Relaxed structures from a DFT study of interstitial Fe in Nb2O5 (C2/c)

They can include metastable forms and reference structures, such as a clean host or a free molecule. Learned potentials proposed many of the starting structures, and made any amorphous part.

A periodic cell (FeNb20O50, charge +6, atomic moments summing to 3.7 μB), relaxed in r2SCAN with forces of up to 0.35 eV/Å left:
71
Lattice="6.3972 -7.3394 0.0298 -7.8231 -2.4465 5.3619 -4.9713 -7.3394 -5.4214" pbc="T T T"
Nb -0.742 -13.595 -4.122
O -5.356 -6.897 -4.056
Nb -3.553 -6.183 -4.052
Nb -3.579 -11.103 -4.026
O -1.748 -15.071 -3.409
O -1.689 -10.219 -3.38
O 2.142 -11.976 -2.871
O -4.232 -9.536 -2.847
O -6.985 -10.077 -2.528
O -0.74 -7.677 -2.436
O -0.599 -12.668 -2.288
O -3.161 -11.881 -2.029
O 3.178 -9.452 -2.017
O -3.252 -6.99 -2.002
Nb -1.471 -10.727 -1.453
Nb -4.231 -13.4 -1.379
Nb 2.18 -10.955 -1.358
Nb -7.933 -8.772 -1.441
Nb -4.299 -8.507 -1.351
O -6.128 -7.663 -1.376
O 0.306 -5.327 -1.389
O -5.989 -12.672 -1.317
O 0.353 -10.257 -1.317
Nb -1.46 -6.145 -1.292
Nb 2.023 -6.121 -1.257
O -2.153 -14.247 -0.739
O -8.854 -11.88 -0.715
Fe -6.767 -6.054 -0.726
O -2.479 -9.372 -0.63
O 3.936 -6.981 -0.602
O -2.562 -4.599 -0.641
O -5.176 -5.361 -0.322
O -4.758 -14.942 -0.178
O -5.015 -10.004 -0.191
O 1.366 -7.644 -0.173
O 1.403 -2.761 -0.15
O -1.307 -12.023 0.058
O -7.822 -9.495 0.219
O -1.461 -2.201 0.166
O -7.81 -14.381 0.278
O -1.431 -7.054 0.279
O -3.85 -12.554 0.68
O -10.347 -10.175 0.692
O -3.972 -7.685 0.702
O 2.453 -5.277 0.728
O -3.998 -2.859 0.699
O -6.744 -6.742 1.068
O -6.755 -11.786 1.324
Nb -8.532 -11.019 1.335
Nb -5.011 -11.012 1.34
O -0.372 -4.5 1.342
Nb -2.11 -3.698 1.295
O -0.409 -9.371 1.39
Nb 1.359 -8.663 1.371
Nb -2.148 -8.568 1.431
Nb -8.673 -6.158 1.424
Nb -4.831 -6.192 1.584
O -9.564 -7.712 2.039
O -3.183 -5.234 2.019
O -3.19 -10.14 2.051
O -5.696 -9.527 2.531
O 0.735 -7.098 2.548
O -5.74 -4.599 2.481
O -8.461 -5.145 2.902
O -2.187 -7.592 2.974
O -4.715 -6.992 3.395
O -4.688 -2.112 3.399
Nb -2.822 -10.941 4.035
O -1.076 -10.194 4.127
Nb -5.747 -3.728 4.09
Nb -2.787 -6.063 4.165

A periodic cell (FeNb20O50, charge +5, atomic moments summing to 2.9 μB), relaxed in r2SCAN with forces of up to 0.31 eV/Å left:
71
Lattice="6.3972 -7.3394 0.0298 -7.8231 -2.4465 5.3619 -4.9713 -7.3394 -5.4214" pbc="T T T"
Nb -3.521 -10.997 -4.106
O -5.321 -6.873 -4.081
Nb -0.762 -13.531 -4.007
Nb -3.499 -6.406 -3.942
O -1.747 -15.038 -3.361
O -1.723 -10.147 -3.4
O 2.02 -11.804 -3.079
O -4.233 -9.459 -2.956
O -0.722 -12.505 -2.5
O -7.102 -10.081 -2.544
O -0.743 -7.606 -2.546
O -3.24 -11.862 -2.073
O 3.154 -9.402 -1.957
O -3.283 -6.918 -2.016
Nb -4.117 -13.43 -1.465
Nb -7.8 -8.582 -1.379
Nb -4.271 -8.563 -1.367
O -6.049 -7.809 -1.365
Nb -1.395 -6.025 -1.369
Nb -1.431 -10.96 -1.345
O 0.376 -10.249 -1.341
Nb 2.115 -6.116 -1.263
O 0.375 -5.306 -1.31
Nb 2.163 -10.876 -1.236
O -6.05 -12.847 -1.108
O -2.546 -14.364 -0.691
O -8.826 -11.898 -0.748
O -2.453 -9.407 -0.729
O 3.992 -6.936 -0.677
O -2.455 -4.519 -0.713
O -4.982 -10.088 -0.252
O -4.99 -5.217 -0.325
O 1.432 -2.741 -0.249
O -5.092 -14.898 -0.062
O 1.452 -7.614 -0.146
O -1.645 -11.973 0.173
O -7.791 -9.57 0.161
O -1.407 -7.033 0.173
O -1.393 -2.147 0.212
O -7.625 -14.222 0.279
O -10.321 -10.214 0.6
O -3.955 -2.837 0.638
Fe -6.027 -13.526 0.688
O -4.255 -12.674 0.737
O -3.946 -7.706 0.677
O 2.549 -5.205 0.67
Nb -5.025 -6.171 1.218
O -6.675 -11.92 1.333
Nb -8.506 -11.073 1.317
O -0.354 -9.383 1.297
Nb -2.082 -8.517 1.297
O -6.803 -6.903 1.286
Nb -8.56 -6.182 1.338
Nb -2.052 -3.681 1.311
Nb -4.866 -10.809 1.409
Nb 1.401 -8.65 1.387
O -0.318 -4.459 1.408
O -3.144 -10.132 1.985
O -9.631 -7.705 1.989
O -3.12 -5.268 1.985
O -5.655 -4.646 2.405
O -5.82 -9.504 2.489
O 0.642 -7.084 2.473
O -8.574 -5.153 2.838
O -2.088 -7.649 2.9
O -4.652 -2.099 3.342
O -4.649 -7.012 3.373
Nb -3 -6.061 3.811
Nb -5.677 -3.669 3.944
O -1.029 -10.227 4.038
Nb -2.798 -10.937 4.063

A periodic cell (FeNb20O50, charge +2, atomic moments summing to 3.9 μB), relaxed in r2SCAN with forces of up to 0.31 eV/Å left:
71
Lattice="6.3972 -7.3394 0.0298 -7.8231 -2.4465 5.3619 -4.9713 -7.3394 -5.4214" pbc="T T T"
Nb -3.422 -6.093 -4.151
Nb -0.776 -13.496 -4.142
Nb -3.54 -11.021 -4.095
O -5.302 -6.76 -3.912
O -1.722 -15.025 -3.425
O -1.713 -10.162 -3.406
O -4.239 -9.469 -2.959
O 2.137 -11.909 -2.803
O -0.633 -12.564 -2.49
O -7.085 -10.032 -2.548
O -0.776 -7.596 -2.518
O -3.192 -11.848 -2.057
O 3.191 -9.342 -2.019
O -3.3 -6.898 -1.989
Fe -5.266 -6.14 -1.893
Nb -4.231 -13.358 -1.408
O -6.015 -12.643 -1.383
Nb -1.401 -10.941 -1.379
Nb -7.887 -8.556 -1.369
Nb -4.219 -8.606 -1.365
Nb 2.13 -6.071 -1.376
O 0.358 -5.328 -1.362
Nb 2.226 -10.799 -1.294
O 0.382 -10.232 -1.324
O -6.076 -7.806 -1.326
Nb -1.427 -6.05 -1.341
O -2.454 -14.306 -0.71
O -8.837 -11.843 -0.73
O -2.429 -9.413 -0.717
O 3.979 -6.941 -0.688
O -2.448 -4.491 -0.701
O -4.985 -14.929 -0.279
O -5.001 -10.088 -0.257
O 1.446 -7.615 -0.218
O -4.974 -5.221 -0.25
O 1.435 -2.723 -0.222
O -7.798 -14.366 0.156
O -1.412 -11.944 0.156
O -7.833 -9.495 0.179
O -1.425 -7.033 0.188
O -1.424 -2.135 0.162
O -10.341 -10.127 0.627
O -3.937 -12.577 0.657
O -3.949 -7.7 0.681
O 2.463 -5.239 0.695
O -3.95 -2.8 0.677
Nb -8.515 -11.058 1.325
Nb -4.947 -11.033 1.301
O -0.351 -9.317 1.34
Nb 1.409 -8.562 1.345
O -6.729 -6.861 1.32
Nb -8.508 -6.109 1.289
O -0.339 -4.42 1.345
Nb -2.12 -3.689 1.348
O -6.736 -11.761 1.355
Nb -2.13 -8.573 1.355
Nb -4.938 -6.178 1.397
O -9.569 -7.664 1.944
O -3.157 -10.121 1.979
O -3.156 -5.222 1.992
O -5.687 -9.473 2.447
O -5.687 -4.584 2.449
O 0.727 -7.029 2.487
O -8.517 -5.129 2.828
O -2.12 -7.587 2.884
O -4.659 -2.067 3.348
O -4.646 -6.955 3.363
Nb -2.783 -10.927 4.026
Nb -2.818 -6.046 4.047
Nb -5.657 -3.636 4.002
O -1.029 -10.185 4.086

A periodic cell (FeNb20O50, charge +1, atomic moments summing to 3 μB), relaxed in r2SCAN with forces of up to 0.21 eV/Å left:
71
Lattice="6.3972 -7.3394 0.0298 -7.8231 -2.4465 5.3619 -4.9713 -7.3394 -5.4214" pbc="T T T"
Nb -0.728 -13.474 -4.084
Nb -3.561 -11.015 -4.1
O -5.343 -6.864 -4.109
Nb -3.565 -6.147 -4.078
O -1.729 -14.99 -3.395
O -1.748 -10.123 -3.43
O 2.124 -11.935 -2.884
O -4.265 -9.486 -2.921
O -0.671 -12.485 -2.528
O -7.121 -10.023 -2.543
O -0.695 -7.624 -2.493
O -3.241 -11.848 -2.032
O 3.142 -9.391 -1.995
O -3.23 -6.947 -2.047
Nb -4.283 -13.408 -1.367
O -6.041 -12.631 -1.376
Nb -1.485 -11.054 -1.394
Nb 2.146 -10.954 -1.356
O 0.326 -10.155 -1.398
Nb -7.808 -8.484 -1.365
Nb -4.244 -8.488 -1.396
O -6.027 -7.761 -1.377
Nb -1.43 -5.968 -1.419
Nb 2.157 -6.014 -1.375
O 0.351 -5.281 -1.36
O -2.45 -14.279 -0.708
O -8.859 -11.819 -0.737
O -2.385 -9.362 -0.749
O 3.932 -6.935 -0.688
O -2.474 -4.459 -0.707
Fe -0.261 -8.406 -0.637
O -4.977 -14.932 -0.218
O -4.926 -10.04 -0.224
O 1.431 -7.563 -0.21
O -5.009 -5.127 -0.23
O 1.404 -2.69 -0.21
O -7.829 -14.351 0.144
O -1.426 -11.916 0.195
O -7.818 -9.465 0.171
O -1.467 -7.002 0.182
O -1.44 -2.127 0.191
O -10.355 -10.12 0.638
O -3.952 -12.568 0.672
O -3.97 -7.672 0.674
O 2.446 -5.217 0.694
O -3.966 -2.775 0.676
O -6.768 -11.758 1.295
Nb -8.549 -11.055 1.262
Nb -4.98 -11.022 1.309
O -0.396 -9.286 1.304
O -6.764 -6.848 1.316
Nb -8.554 -6.128 1.312
Nb -4.99 -6.103 1.312
O -0.368 -4.414 1.338
Nb -2.145 -3.683 1.349
Nb -2.232 -8.558 1.384
Nb 1.458 -8.605 1.434
O -3.195 -10.125 2.003
O -9.571 -7.676 1.958
O -3.178 -5.219 1.982
O -5.703 -9.472 2.468
O 0.684 -7.029 2.509
O -5.701 -4.574 2.476
O -8.553 -5.139 2.844
O -2.131 -7.572 2.906
O -4.653 -6.926 3.353
O -4.663 -2.045 3.38
Nb -2.873 -10.949 4.041
O -1.09 -10.197 4.018
Nb -2.854 -6.025 4.036
Nb -5.712 -3.587 4.01

A periodic cell (FeNb20O50, charge +1, atomic moments summing to 3 μB), relaxed in r2SCAN with forces of up to 0.21 eV/Å left:
71
Lattice="6.3972 -7.3394 0.0298 -7.8231 -2.4465 5.3619 -4.9713 -7.3394 -5.4214" pbc="T T T"
O -5.333 -6.928 -4.072
Nb -3.553 -6.195 -4.086
Nb -0.717 -13.54 -4.017
Nb -3.535 -10.995 -4.017
O -1.757 -15.076 -3.384
O -1.731 -10.171 -3.381
O 2.137 -11.993 -2.898
O -4.297 -9.499 -2.891
O -0.716 -12.536 -2.5
O -7.111 -10.06 -2.53
O -0.695 -7.644 -2.51
O -3.231 -11.868 -1.98
O 3.161 -9.448 -2.008
O -3.223 -7.004 -2.007
O -6.047 -12.708 -1.354
Nb 2.143 -10.996 -1.373
O 0.365 -10.264 -1.356
Nb -7.828 -8.54 -1.36
Nb 2.224 -6.153 -1.403
Nb -1.471 -6.099 -1.402
Nb -4.262 -13.381 -1.293
Nb -1.417 -10.981 -1.331
Nb -4.272 -8.537 -1.343
O -6.046 -7.801 -1.338
O 0.37 -5.439 -1.22
O -2.448 -14.334 -0.687
O -8.853 -11.908 -0.728
O -2.425 -9.416 -0.692
O 3.933 -7.018 -0.689
O -2.452 -4.559 -0.718
O -4.986 -14.995 -0.219
O -4.947 -10.102 -0.21
O 1.414 -7.675 -0.17
O -4.98 -5.209 -0.236
O 1.418 -2.79 -0.196
O -7.885 -14.445 0.158
O -1.419 -11.976 0.202
O -7.828 -9.535 0.167
O -1.314 -6.998 0.244
O -1.439 -2.194 0.192
O -3.947 -12.643 0.679
O -10.344 -10.19 0.652
O -3.91 -7.702 0.669
O 2.388 -5.363 0.745
O -3.971 -2.88 0.654
Fe 0.494 -6.106 0.916
O -6.754 -11.828 1.294
Nb -8.536 -11.077 1.318
Nb -4.983 -11.1 1.32
Nb -2.167 -8.645 1.349
Nb -8.506 -6.202 1.309
Nb -4.965 -6.156 1.312
O -0.37 -9.362 1.351
Nb 1.43 -8.711 1.408
O -6.741 -6.937 1.359
O -0.434 -4.451 1.409
Nb -2.206 -3.705 1.364
O -3.17 -10.167 2.003
O -9.549 -7.733 1.961
O -3.19 -5.279 2.012
O -5.721 -9.543 2.422
O -5.7 -4.646 2.482
O 0.704 -7.129 2.568
O -8.536 -5.204 2.848
O -2.132 -7.631 2.871
O -4.658 -7.023 3.36
O -4.654 -2.141 3.383
Nb -2.832 -11.025 4.036
Nb -5.683 -3.681 4.034
O -1.066 -10.272 4.062
Nb -2.863 -6.113 4.05

A periodic cell (FeNb20O50, charge +2, atomic moments summing to 3.9 μB), relaxed in r2SCAN with forces of up to 0.28 eV/Å left:
71
Lattice="6.3972 -7.3394 0.0298 -7.8231 -2.4465 5.3619 -4.9713 -7.3394 -5.4214" pbc="T T T"
Nb -3.532 -11.016 -4.09
O -5.336 -6.876 -4.077
Nb -0.751 -13.525 -4.046
Nb -3.52 -6.271 -4.018
O -1.748 -15.044 -3.391
O -1.731 -10.146 -3.404
O 2.14 -11.959 -2.851
O -4.256 -9.493 -2.932
O -0.712 -12.493 -2.537
O -7.108 -10.071 -2.54
O -0.705 -7.596 -2.523
O -3.237 -11.875 -2.047
O 3.161 -9.404 -1.955
O -3.222 -6.982 -2.021
Nb -4.177 -13.443 -1.447
Nb -1.43 -10.965 -1.358
Nb -7.812 -8.544 -1.382
Nb -4.257 -8.519 -1.388
O -6.045 -7.792 -1.382
Nb -1.419 -6.046 -1.356
O -6.057 -12.79 -1.27
Nb 2.149 -10.907 -1.272
O 0.358 -10.236 -1.324
Nb 2.123 -6.071 -1.302
O 0.362 -5.32 -1.32
O -8.833 -11.867 -0.755
O -2.473 -14.314 -0.722
O -2.463 -9.425 -0.722
O 3.963 -6.956 -0.679
O -2.445 -4.523 -0.695
O -4.94 -15.006 -0.205
O -4.993 -10.071 -0.249
O 1.441 -7.633 -0.184
O -4.995 -5.181 -0.237
O 1.429 -2.738 -0.22
O -7.762 -14.333 0.163
O -1.53 -11.955 0.174
O -7.811 -9.52 0.158
O -1.417 -7.053 0.174
O -1.408 -2.159 0.208
O -10.332 -10.21 0.633
O -4.118 -12.643 0.719
O -3.956 -7.707 0.663
O 2.478 -5.241 0.687
O -3.943 -2.831 0.674
Fe -6.056 -13.607 0.772
Nb -8.528 -11.043 1.325
O -0.359 -9.364 1.32
Nb -2.116 -8.572 1.305
Nb 1.413 -8.633 1.349
O -6.795 -6.888 1.301
Nb -8.568 -6.158 1.322
Nb -5.01 -6.17 1.282
Nb -2.101 -3.712 1.339
O -6.721 -11.818 1.393
Nb -4.91 -10.886 1.36
O -0.337 -4.454 1.384
O -3.163 -10.143 1.985
O -9.576 -7.707 1.971
O -3.158 -5.262 1.972
O -5.746 -9.476 2.483
O 0.679 -7.07 2.453
O -5.68 -4.63 2.463
O -8.558 -5.157 2.842
O -2.127 -7.628 2.855
O -4.666 -6.992 3.359
O -4.659 -2.08 3.354
Nb -2.935 -6.052 3.911
O -1.061 -10.237 4.039
Nb -5.682 -3.626 3.987
Nb -2.837 -10.962 4.063

A periodic cell (FeNb48O120, charge +2, atomic moments summing to 3.9 μB), relaxed in r2SCAN with forces of up to 0.14 eV/Å left:
169
Lattice="-12.7944 0 -0.0595 -3.5454 7.3394 -10.813 -3.5454 -7.3394 -10.813" pbc="T T T"
O -17.421 -0.401 -20.998
O -7.431 0.46 -20.257
O -10.252 -0.387 -19.619
O -12.765 0.273 -19.147
O -15.633 -0.276 -18.79
O -18.155 0.387 -18.279
O -11.742 -2.088 -18.244
Nb -9.941 -1.198 -17.564
Nb -6.383 -1.198 -17.556
O -8.155 -0.457 -17.575
Nb -16.304 1.278 -17.609
Nb -12.743 1.268 -17.62
O -14.533 2.001 -17.616
O -17.363 -2.077 -16.96
O -17.347 2.809 -16.968
O -10.958 0.357 -16.936
O -13.491 -0.274 -16.465
O -7.107 -2.733 -16.424
O -7.072 2.164 -16.424
O -16.318 0.282 -16.078
O -9.924 2.724 -16.055
O -9.934 -2.168 -16.025
O -12.464 -2.801 -15.55
O -12.443 2.079 -15.572
O -6.058 -0.362 -15.53
O -8.892 -4.447 -14.88
Nb -10.676 -3.705 -14.868
Nb -7.122 -3.718 -14.886
O -15.265 -1.989 -14.892
Nb -17.04 -1.245 -14.927
Nb -13.481 -1.24 -14.927
O -8.86 0.454 -14.883
Nb -10.646 1.179 -14.89
Nb -7.078 1.187 -14.883
O -15.254 2.891 -14.922
Nb -17.036 3.62 -14.902
Nb -13.469 3.62 -14.938
O -11.668 4.532 -14.251
O -5.287 -2.81 -14.219
O -11.675 -0.361 -14.234
O -5.268 2.078 -14.206
O -14.211 -4.626 -13.762
O -14.189 0.298 -13.761
O -14.199 5.167 -13.785
O -7.802 -2.168 -13.72
O -7.789 2.726 -13.72
O -17.036 -5.176 -13.381
O -17.04 -0.286 -13.38
O -10.638 2.174 -13.361
O -17.032 4.608 -13.372
O -10.661 -2.721 -13.333
O -13.175 -2.069 -12.873
O -13.155 2.827 -12.879
O -6.799 -4.541 -12.845
O -6.765 0.361 -12.83
O -6.759 5.252 -12.834
Nb -14.095 -3.638 -12.257
Nb -5.043 -3.596 -12.272
Nb -11.363 -6.108 -12.196
Nb -7.808 -6.102 -12.171
O -9.591 -5.36 -12.178
Nb -11.357 -1.155 -12.188
Nb -7.798 -1.169 -12.19
O -9.579 -0.438 -12.175
Nb -14.174 1.3 -12.238
Nb -4.959 1.271 -12.162
O -15.971 1.997 -12.224
Nb -11.343 3.733 -12.22
Nb -7.777 3.712 -12.188
O -9.563 4.45 -12.197
Nb -14.191 6.13 -12.248
Nb -4.96 6.155 -12.158
O -15.965 -2.972 -12.137
O -12.416 -4.544 -11.53
O -5.982 -2.073 -11.525
O -12.386 0.382 -11.547
O -5.98 2.805 -11.508
O -12.379 5.257 -11.55
O -14.902 -0.257 -11.074
O -14.903 4.605 -11.063
O -8.503 -2.718 -11.027
O -8.505 2.173 -11.019
O -8.519 7.041 -11.016
O -14.961 -5.136 -10.94
O -11.365 -7.076 -10.654
O -11.423 -2.162 -10.661
O -11.339 2.75 -10.669
O -5.007 -4.639 -10.638
O -4.938 0.277 -10.626
O -4.955 5.176 -10.62
O -13.871 2.095 -10.172
O -7.492 -5.267 -10.131
Fe -3.371 -3.706 -10.13
O -13.97 -2.805 -10.119
O -7.47 -0.357 -10.131
O -7.474 4.524 -10.136
Nb -5.708 -6.194 -9.454
O -10.308 -4.415 -9.495
Nb -12.095 -3.701 -9.478
Nb -8.51 -3.71 -9.495
Nb -5.708 -1.216 -9.451
Nb -14.807 -1.09 -9.474
O -10.281 0.463 -9.494
Nb -12.034 1.248 -9.516
Nb -8.497 1.205 -9.479
O -3.886 2.907 -9.457
Nb -14.898 3.631 -9.522
Nb -5.671 3.631 -9.46
O -10.28 5.31 -9.478
Nb -12.045 6.042 -9.492
Nb -8.501 6.053 -9.481
Nb -14.859 -6.299 -9.439
O -3.855 -1.978 -9.432
O -13.116 -5.255 -8.83
O -6.678 -2.798 -8.835
O -13.067 -0.331 -8.84
O -6.696 2.087 -8.808
O -13.097 4.531 -8.846
O -2.883 -4.55 -8.343
O -9.209 -2.162 -8.343
O -2.86 0.324 -8.288
O -9.225 2.731 -8.319
O -2.818 5.186 -8.295
O -12.081 -2.712 -7.951
O -12.059 2.189 -7.962
O -5.679 -5.171 -7.944
O -5.665 -0.268 -7.912
O -5.67 4.61 -7.921
O -8.185 -4.523 -7.454
O -14.593 2.817 -7.463
O -14.587 -2.064 -7.435
O -8.183 0.368 -7.438
Nb -6.385 -3.628 -6.77
O -4.589 -2.902 -6.761
Nb -12.777 -1.176 -6.76
Nb -9.209 -1.182 -6.804
O -10.991 -0.452 -6.79
Nb -6.406 1.287 -6.751
Nb -12.793 3.719 -6.786
Nb -9.228 3.717 -6.782
O -11.01 4.45 -6.785
Nb -2.803 -3.603 -6.725
Nb -2.83 1.301 -6.724
O -4.61 2.009 -6.748
O -7.403 -2.082 -6.127
O -13.811 0.371 -6.146
O -7.426 2.818 -6.104
O -9.926 -2.734 -5.655
O -3.535 -0.271 -5.592
O -9.941 2.164 -5.628
O -12.79 2.729 -5.259
O -12.765 -2.163 -5.236
O -6.386 0.287 -5.228
O -8.901 -0.372 -4.755
O -2.501 -2.812 -4.712
O -2.52 2.091 -4.709
O -5.311 -1.996 -4.076
Nb -7.092 -1.271 -4.085
Nb -3.527 -1.263 -4.062
O -11.716 0.444 -4.101
Nb -13.496 1.174 -4.101
Nb -9.925 1.154 -4.112
O -1.729 -0.36 -3.39
O -8.147 2.085 -3.412
O -4.262 0.268 -2.899
O -7.103 -0.286 -2.54
O -9.63 0.353 -2.051
O -12.422 -0.459 -1.399
O -2.45 0.356 -0.693

A periodic cell (FeNb48O120, charge +4, atomic moments summing to 1.9 μB), relaxed in r2SCAN:
169
Lattice="-12.7944 0 -0.0595 -3.5454 7.3394 -10.813 -3.5454 -7.3394 -10.813" pbc="T T T"
O -17.45 -0.399 -21.011
O -7.454 0.455 -20.28
Nb -18.434 0.984 -20.206
O -10.243 -0.369 -19.612
O -12.769 0.271 -19.155
O -15.673 -0.276 -18.804
O -11.751 -2.093 -18.254
O -18.198 0.402 -18.281
Nb -9.948 -1.214 -17.554
O -8.166 -0.468 -17.568
Nb -16.307 1.293 -17.625
Nb -12.749 1.253 -17.619
O -14.542 2.002 -17.624
Nb -6.405 -1.227 -17.544
O -17.38 -2.088 -16.962
O -17.371 2.806 -16.991
O -10.976 0.34 -16.931
O -13.517 -0.286 -16.482
O -7.084 2.151 -16.461
O -7.132 -2.751 -16.424
O -16.324 0.286 -16.09
O -9.942 -2.178 -16.012
O -9.941 2.712 -16.05
O -12.477 -2.808 -15.559
O -12.455 2.063 -15.571
O -6.075 -0.369 -15.531
O -8.909 -4.458 -14.872
Nb -10.706 -3.711 -14.87
Nb -7.161 -3.723 -14.882
O -15.285 -2.004 -14.882
Nb -17.039 -1.212 -14.95
Nb -13.505 -1.245 -14.94
O -8.872 0.449 -14.877
Nb -10.662 1.166 -14.886
Nb -7.094 1.191 -14.899
O -15.27 2.879 -14.927
Nb -17.045 3.612 -14.904
Nb -13.483 3.608 -14.947
O -11.681 4.522 -14.253
O -5.26 -2.818 -14.188
O -11.695 -0.385 -14.22
O -5.286 2.073 -14.215
O -14.272 -4.632 -13.814
O -14.206 0.296 -13.778
O -14.218 5.161 -13.806
O -7.801 -2.182 -13.715
O -7.796 2.729 -13.735
O -17.044 -5.199 -13.365
O -17.052 -0.29 -13.385
O -10.657 2.158 -13.357
O -17.055 4.607 -13.381
O -10.7 -2.745 -13.322
O -13.228 -2.083 -12.894
O -13.174 2.825 -12.884
O -6.791 -4.547 -12.808
O -6.785 0.355 -12.834
O -6.777 5.257 -12.829
Nb -14.085 -3.678 -12.311
Nb -5.105 -3.617 -12.337
Nb -14.195 1.299 -12.255
Nb -14.21 6.111 -12.264
Nb -11.376 -6.145 -12.221
O -9.609 -5.366 -12.165
Nb -11.395 -1.162 -12.202
Nb -7.811 -1.164 -12.187
O -9.612 -0.474 -12.155
Nb -4.976 1.264 -12.161
O -15.994 1.991 -12.232
Nb -11.357 3.728 -12.226
Nb -7.79 3.702 -12.192
O -9.579 4.439 -12.197
Nb -4.972 6.157 -12.156
Nb -7.844 -6.14 -12.145
O -15.998 -3.039 -11.987
O -12.409 0.376 -11.564
O -12.394 5.253 -11.553
O -12.475 -4.561 -11.54
O -6.004 -2.103 -11.534
O -5.998 2.795 -11.508
O -14.924 -0.262 -11.082
O -14.921 4.595 -11.075
O -8.53 -2.726 -11.031
O -8.517 2.158 -11.027
O -8.503 7.044 -10.998
O -15.012 -5.122 -10.926
O -11.389 -7.08 -10.661
O -11.588 -2.188 -10.671
O -11.358 2.744 -10.666
O -4.935 0.244 -10.634
O -4.98 5.177 -10.622
O -4.777 -4.446 -10.519
O -7.424 -5.218 -10.157
Fe -15.949 -3.714 -10.168
O -13.895 2.083 -10.178
O -14.219 -2.886 -10.097
O -7.474 -0.379 -10.138
O -7.491 4.519 -10.132
Nb -5.735 -6.187 -9.453
O -10.318 -4.431 -9.482
Nb -12.082 -3.738 -9.483
Nb -8.509 -3.688 -9.49
Nb -5.705 -1.242 -9.463
O -10.298 0.449 -9.502
Nb -12.043 1.247 -9.531
Nb -8.508 1.19 -9.486
O -3.902 2.902 -9.46
Nb -14.914 3.623 -9.534
Nb -5.685 3.624 -9.459
O -10.291 5.309 -9.479
Nb -12.062 6.029 -9.499
Nb -8.513 6.029 -9.455
O -3.868 -2.09 -9.434
Nb -14.875 -1.014 -9.446
O -13.108 -0.357 -8.865
O -13.113 4.523 -8.852
O -13.149 -5.264 -8.838
O -6.707 -2.803 -8.83
O -6.709 2.074 -8.815
O -2.914 -4.489 -8.444
O -9.236 -2.17 -8.358
O -2.955 0.323 -8.288
O -9.236 2.718 -8.329
O -2.828 5.187 -8.299
O -12.127 -2.727 -7.973
O -12.087 2.166 -7.965
O -5.675 -5.173 -7.938
O -5.67 -0.287 -7.93
O -5.687 4.603 -7.919
O -8.192 -4.537 -7.456
O -14.615 2.803 -7.465
O -14.624 -2.063 -7.429
O -8.196 0.349 -7.446
Nb -6.409 -3.648 -6.766
O -4.603 -2.906 -6.762
Nb -12.794 -1.184 -6.768
Nb -9.23 -1.195 -6.809
O -11.007 -0.465 -6.801
Nb -6.432 1.268 -6.762
Nb -12.806 3.705 -6.789
Nb -9.243 3.697 -6.788
O -11.024 4.433 -6.792
Nb -2.829 -3.576 -6.701
Nb -2.86 1.319 -6.698
O -4.632 2.007 -6.738
O -13.836 0.36 -6.154
O -7.418 -2.096 -6.126
O -7.439 2.804 -6.108
O -9.938 -2.751 -5.67
O -3.555 -0.271 -5.583
O -9.954 2.144 -5.646
O -12.813 2.718 -5.258
O -12.784 -2.174 -5.25
O -6.406 0.272 -5.236
O -8.917 -0.391 -4.767
O -2.526 -2.819 -4.739
O -2.542 2.09 -4.7
O -5.322 -2.003 -4.074
Nb -7.101 -1.29 -4.099
Nb -3.541 -1.26 -4.055
O -11.735 0.421 -4.117
Nb -9.939 1.128 -4.135
Nb -13.501 1.16 -4.106
O -1.747 -0.363 -3.395
O -8.181 2.078 -3.418
O -4.279 0.273 -2.895
O -7.119 -0.297 -2.544
O -9.656 0.349 -2.065
O -12.435 -0.468 -1.41
O -2.421 0.407 -0.69
